[PBE] Ta₂Mo₄Fe₇ [R-3m]: a = 4.791 Å, unit-cell parameter c = 26.07 Å
[PBE] VP₂O₇ [P2₁]: a = 4.858 Å, cell parameter along the b axis = 8.112 Å, unit-cell parameter c = 6.883 Å, ρ = 2.847 g/cm³, average nearest-neighbor distance ⟨d_NN⟩ = 1.573 Å, interaxial angle β in the conventional cell = 104.7 ° [lab value: a = 4.772, b = 7.871, c = 6.862 Å (powder, diffraction, on the paper's own axes)]
[PBEsol] Ti2SiGe [Pmmm]: a = 3.626 Å, cell parameter along the b axis = 3.771 Å, unit-cell parameter c = 4.347 Å, ρ = 5.489 g/cm³, average nearest-neighbor distance ⟨d_NN⟩ = 2.616 Å, shortest Ti nearest-neighbour distance = 2.616 Å
[PBE] Y₂C₂N₄O [C2/c], (001)-plane biaxial strain: -0.5%: a = 12.80 Å, cell parameter along the b axis = 5.886 Å, unit-cell parameter c = 5.889 Å, ρ = 4.223 g/cm³, average nearest-neighbor distance ⟨d_NN⟩ = 1.587 Å, shortest C nearest-neighbour distance = 1.231 Å
[PBEsol] TaVS₅ [I4mm], 4 GPa: a = 6.253 Å, unit-cell parameter c = 10.29 Å, ρ = 3.235 g/cm³, average nearest-neighbor distance ⟨d_NN⟩ = 2.169 Å, shortest V nearest-neighbour distance = 2.100 Å, maximum first-shell V–neighbour separation r_max = 2.195 Å
[PBE] SrSnNbTiO₆ [F-43m]: a = 8.011 Å, ρ = 5.725 g/cm³, average nearest-neighbor distance ⟨d_NN⟩ = 2.163 Å, shortest Sn nearest-neighbour distance = 2.832 Å, maximum first-shell Sn–neighbour separation r_max = 2.832 Å
[PBEsol] khatyrkite (Al₂Cu), 3 GPa: a = 5.945 Å, unit-cell parameter c = 4.790 Å, ρ = 4.611 g/cm³, average nearest-neighbor distance ⟨d_NN⟩ = 2.490 Å, shortest Cu nearest-neighbour distance = 2.395 Å, maximum first-shell Cu–neighbour separation r_max = 2.537 Å [lab value: Al2Cu (C16, I4/mcm) at ambient pressure: a = 6.05, c = 4.87 Å (stable form); Al2Cu (khatyrkite, I4/mcm) at ambient pressure: density 4.42 g/cm³ (calculated from X-ray cell, natural crystal with minor Zn)]
[PBE] WO3 [P4/nmm]: a = 5.366 Å, unit-cell parameter c = 3.984 Å, ρ = 6.712 g/cm³, average nearest-neighbor distance ⟨d_NN⟩ = 1.841 Å, maximum first-shell W–neighbour separation r_max = 1.914 Å [lab value: a = 5.25, c = 3.915 Å (tetragonal, above 700 °C); WO3 (P21/c): density 7.16 g/cm³ (crystalline, approximate)]
[r2SCAN] Li2ThN2 [P-3]: a = 6.408 Å, unit-cell parameter c = 5.500 Å, ρ = 6.978 g/cm³, average nearest-neighbor distance ⟨d_NN⟩ = 2.107 Å, shortest N nearest-neighbour distance = 2.019 Å, maximum first-shell N–neighbour separation r_max = 2.102 Å [lab value: a = 6.388 Å, density 6.98 g/cm³ (X-ray density)]
[PBE] LiZn2InSe4 [I-42m], at 0.5 GPa: a = 5.816 Å, unit-cell parameter c = 11.73 Å, ρ = 4.759 g/cm³, average nearest-neighbor distance ⟨d_NN⟩ = 2.507 Å, average distance from the Li site to its 4 nearest neighbors = 2.511 Å
[PBE] WSiC₂ [P6₃mc], -1.5% [11-20] uniaxial strain: a = 3.109 Å, unit-cell parameter c = 11.29 Å, ρ = 8.375 g/cm³, average nearest-neighbor distance ⟨d_NN⟩ = 1.934 Å, shortest W nearest-neighbour distance = 2.029 Å, maximum first-shell W–neighbour separation r_max = 2.140 Å
[PBEsol] K2GeF6 [P-3m1], +0.75% uniaxial strain along [0001]: a = 5.622 Å, unit-cell parameter c = 4.680 Å, ρ = 3.433 g/cm³, average nearest-neighbor distance ⟨d_NN⟩ = 2.046 Å, shortest Ge nearest-neighbour distance = 1.820 Å, maximum first-shell Ge–neighbour separation r_max = 1.820 Å [lab value: unstrained K2GeF6 (P-3m1): a = 5.62, c = 4.65 Å (X-ray diffraction), density 3.32 g/cm³]
[PBEsol] YAlO₃ [R-3], 4.5 GPa: a = 5.170 Å, unit-cell parameter c = 14.16 Å, ρ = 4.982 g/cm³, average nearest-neighbor distance ⟨d_NN⟩ = 1.951 Å [lab value: YAlO3 (perovskite, Pnma) at ambient pressure: density 5.35 g/cm³ (from unit-cell volume)]
[PBEsol] LiOsO3 [R-3c]: a = 5.091 Å, unit-cell parameter c = 13.01 Å, ρ = 8.365 g/cm³, average nearest-neighbor distance ⟨d_NN⟩ = 1.910 Å [lab value: a = 5.07, c = 13.224 Å (centrosymmetric R-3c, 300 K, neutron diffraction)]
[PBE] In₂GaPAs₂ [I-4m2]: a = 4.216 Å, unit-cell parameter c = 17.94 Å, ρ = 5.001 g/cm³, average nearest-neighbor distance ⟨d_NN⟩ = 2.551 Å
[PBE] LaCoAl₂ [Cmmm], (001)-plane biaxial strain: +2%: a = 4.355 Å, cell parameter along the b axis = 18.39 Å, unit-cell parameter c = 4.089 Å, ρ = 5.106 g/cm³, average nearest-neighbor distance ⟨d_NN⟩ = 2.665 Å, shortest Al nearest-neighbour distance = 2.427 Å
[PBE+U] La₃Fe₅GeO₁₄ [P3]: a = 8.278 Å, unit-cell parameter c = 5.241 Å
[PBE] Ge₂NI, two-dimensional crystal: a = 3.773 Å, cell parameter along the b axis = 5.151 Å, average nearest-neighbor distance ⟨d_NN⟩ = 2.191 Å, thickness between the outermost atoms = 7.101 Å
[PBE] ordered Sn₀.₁Si₀.₄Ge₀.₅ [I-4m2], (001)-plane biaxial strain: +1.5%: a = 4.100 Å, unit-cell parameter c = 28.29 Å, ρ = 4.150 g/cm³, average nearest-neighbor distance ⟨d_NN⟩ = 2.474 Å, shortest Sn nearest-neighbour distance = 2.626 Å, maximum first-shell Sn–neighbour separation r_max = 2.626 Å
[PBE] AuLi₇O₄ [R-3m], 16 GPa: a = 5.723 Å, unit-cell parameter c = 13.26 Å, ρ = 4.100 g/cm³, average nearest-neighbor distance ⟨d_NN⟩ = 1.714 Å, shortest Au nearest-neighbour distance = 2.001 Å, maximum first-shell Au–neighbour separation r_max = 2.001 Å
[PBEsol] MnCoGa₂ [I4/mmm], -1.5% [001] uniaxial strain: a = 3.898 Å, unit-cell parameter c = 6.507 Å, ρ = 8.509 g/cm³, average nearest-neighbor distance ⟨d_NN⟩ = 2.539 Å, shortest Co nearest-neighbour distance = 2.539 Å, maximum first-shell Co–neighbour separation r_max = 2.756 Å
[PBEsol] TiSi5C6 [P3m1]: a = 3.108 Å, unit-cell parameter c = 15.43 Å, ρ = 3.351 g/cm³, average nearest-neighbor distance ⟨d_NN⟩ = 1.899 Å
[r2SCAN] CoPdNiSi₆ [Imm2], +1.6% [010] uniaxial strain: a = 3.804 Å, cell parameter along the b axis = 5.674 Å, unit-cell parameter c = 11.41 Å, ρ = 5.293 g/cm³, average nearest-neighbor distance ⟨d_NN⟩ = 2.329 Å, shortest Ni nearest-neighbour distance = 2.332 Å
[r2SCAN] Ti₄CN₃ [C2/m], (001)-plane biaxial strain: +1.5%: a = 10.15 Å, cell parameter along the b axis = 3.057 Å, unit-cell parameter c = 5.181 Å, ρ = 5.150 g/cm³, average nearest-neighbor distance ⟨d_NN⟩ = 2.119 Å, shortest C nearest-neighbour distance = 2.110 Å
[PBEsol] ordered Cd₀.₅Zn₀.₅Te [R3m]: a = 4.435 Å, unit-cell parameter c = 21.88 Å, ρ = 5.787 g/cm³, average nearest-neighbor distance ⟨d_NN⟩ = 2.678 Å
[PBE] Y2InGaO6 [P-6m2], at 3 GPa: a = 3.607 Å, unit-cell parameter c = 11.89 Å, ρ = 5.683 g/cm³, average nearest-neighbor distance ⟨d_NN⟩ = 2.070 Å, shortest O nearest-neighbour distance = 1.870 Å, maximum first-shell O–neighbour separation r_max = 2.307 Å
[LDA] Cd₃Hg₂S₂Te₃ [Cm], (001)-plane biaxial strain: +1.5%: a = 23.04 Å, cell parameter along the b axis = 4.422 Å, unit-cell parameter c = 5.987 Å, ρ = 6.697 g/cm³, average nearest-neighbor distance ⟨d_NN⟩ = 2.620 Å, shortest Hg nearest-neighbour distance = 2.543 Å
[PBE] AgTlTe [Pnma], +1.6% biaxial strain in the (001) plane: a = 8.903 Å, cell parameter along the b axis = 5.013 Å, unit-cell parameter c = 7.876 Å, ρ = 8.312 g/cm³, average nearest-neighbor distance ⟨d_NN⟩ = 3.021 Å, shortest Ag nearest-neighbour distance = 2.834 Å [lab value: AgTlTe (Pnma): a = 8.754, b = 4.854, c = 7.75 Å (diffraction, on the paper's own axes)]
[PBE] NbWO₄ [Pmn2₁]: a = 2.800 Å, cell parameter along the b axis = 10.00 Å, unit-cell parameter c = 4.990 Å, ρ = 8.099 g/cm³, average nearest-neighbor distance ⟨d_NN⟩ = 2.000 Å, shortest O nearest-neighbour distance = 1.977 Å
[PBEsol] Cd6S5Te [P3m1]: a = 4.199 Å, unit-cell parameter c = 20.62 Å, ρ = 5.076 g/cm³, average nearest-neighbor distance ⟨d_NN⟩ = 2.548 Å
[PBEsol] Mn2ZnAl [P4/mmm], +0.8% uniaxial strain along [001]: a = 2.699 Å, unit-cell parameter c = 7.029 Å, ρ = 6.558 g/cm³, average nearest-neighbor distance ⟨d_NN⟩ = 2.594 Å, shortest Mn nearest-neighbour distance = 2.593 Å, maximum first-shell Mn–neighbour separation r_max = 2.699 Å
[PBE] InGa₂AlO₆ [R3], (0001)-plane biaxial strain: -0.5%: a = 5.118 Å, unit-cell parameter c = 13.70 Å, ρ = 6.048 g/cm³, average nearest-neighbor distance ⟨d_NN⟩ = 1.948 Å, shortest In nearest-neighbour distance = 2.097 Å, maximum first-shell In–neighbour separation r_max = 2.288 Å